DFT results

Within DFT-PBE, VNb5N6 (space group #187) (-2% biaxial strain in the (11-20) plane) is found to have an electronic density of states near the Fermi level (within about 0.4 eV) of 0.278 states/eV per atom, a total energy per atom referenced to zero strain of 17.86 meV per atom and a mean in-plane stress σ∥ (positive = tensile) of -13.89 GPa.

Sn5Ge11 (space group Pmm2) (+1.5% biaxial strain in the (010) plane, other dimensions held) was studied in DFT (r2SCAN), where its electronic density of states near the Fermi level (within about 0.4 eV) equals 0.050 states/eV per atom.

Within GFN1-xTB (tight binding), Pt2SSe3 (space group #10) (-1.5% uniaxial strain along [010]) (remark: doubtful: the average over energy may be far from the value at the Fermi level itself, and can even change the other way) is found to have an electronic density of states near the Fermi level (within about 0.4 eV) of 0.360 states/eV per atom.

CaMg14Zr (space group P-6m2) was studied in DFT-PBEsol, where its electronic density of states near the Fermi level (within about 0.4 eV) equals 0.582 states/eV per atom.

W3MoSe3Te5 (space group Pm) (+1.6% uniaxial strain along [010]) was studied in r2SCAN+D3(BJ), where its electronic density of states near the Fermi level (within about 0.4 eV) equals 0.223 states/eV per atom.

TaWO4 (space group P-421m) (+3% uniaxial strain along [100]) was studied in LAK, where its electronic density of states near the Fermi level (within about 0.4 eV) equals 0.343 states/eV per atom.

NbW3S8 (space group P-6m2) (at 1.5 GPa) was studied in GFN1-xTB (tight binding), where its electronic density of states near the Fermi level (within about 0.4 eV) equals 0.257 states/eV per atom.

Cs3Cu8Se6 (space group #12) (+1% biaxial strain in the (001) plane) was studied in rSCAN (remark: doubtful), where its electronic density of states near the Fermi level (within about 0.4 eV) equals 0.237 states/eV per atom.

ZrTiSiGe (space group #6) (-0.8% uniaxial strain along [010]) was studied in DFT-PBE, where its electronic density of states near the Fermi level (within about 0.4 eV) equals 0.404 states/eV per atom.

MgCuO2 (space group #187) (P3m1 order with 50% unlike pairs) was studied in DFT (LDA), where its electronic density of states near the Fermi level (within about 0.4 eV) equals 0.406 states/eV per atom and its energy per atom referenced to the P3m1-ordered phase with 25% unlike pairs equals -113.8 meV per atom.

Within DFT-PBEsol, Ti3Hf2Zr3Si8 (space group Pmm2) (on the lattice of Ti3Hf2Nb3Si8) is found to have an electronic density of states near the Fermi level (within about 0.4 eV) of 0.536 states/eV per atom.

TiV2NbO8 (space group Pm) (+3% uniaxial strain along [001]) was studied in DFT (LDA), where its electronic density of states near the Fermi level (within about 0.4 eV) equals 0.351 states/eV per atom, its spin polarization around the Fermi energy equals 40.74 % and its largest on-site spin moment equals 1.214 μB.

Within DFT-PBEsol, Ti2CN (space group #65) is found to have an electronic density of states near the Fermi level (within about 0.4 eV) of 0.301 states/eV per atom and a total-energy difference E − E(ordered Cm) of -1.808 meV per atom.

Within optB88-vdW, L12 MnPt3 (space group #221) (spins alternating (001) planes) is found to have an electronic density of states near the Fermi level (within about 0.4 eV) of 0.910 states/eV per atom, a largest on-site spin moment of 3.728 μB and an E − EFM (FM-initialized reference) of 27.63 meV per Mn atom. When MnPt3 (Pm-3m) is measured, the ordered moment is 3.6 μB (for Mn, 77 K, neutron diffraction with magnetization).

Within DFT-PBE, MgCr4O8 (space group #216) is found to have an electronic density of states near the Fermi level (within about 0.4 eV) of 0.509 states/eV per atom, a spin polarization around the Fermi energy of 99.93 % and a largest on-site spin moment of 2.086 μB.

Within LAK, FeCoB (space group #8) (+1.6% uniaxial strain along [010]) is found to have an electronic density of states near the Fermi level (within about 0.4 eV) of 0.471 states/eV per atom, a spin polarization around the Fermi energy of -51.75 % and a largest on-site spin moment of 2.646 μB.